DFT results

C$_{4}$H$_{10}$N$_{4}$O$_{2}$ [P$\bar{1}$, No. 2] (at 2 GPa) was studied in HSE06+D3, where its volume equals 7.5 Å³ per atom. Experimentally, C4H10N4O2 (P-1) at ambient pressure has a volume of 8.77 Å³/atom (295 K, diffraction).